Simulation summary

cubic perovskite cesium calcium chloride
functional: optB86b-vdW
V/N: 30.9 Å3/atom

β-lead(II) fluoride
functional: GGA-PBEsol
V/N: 17.1 Å3/atom
experiment: volume 17.46 Å³/atom (diffraction)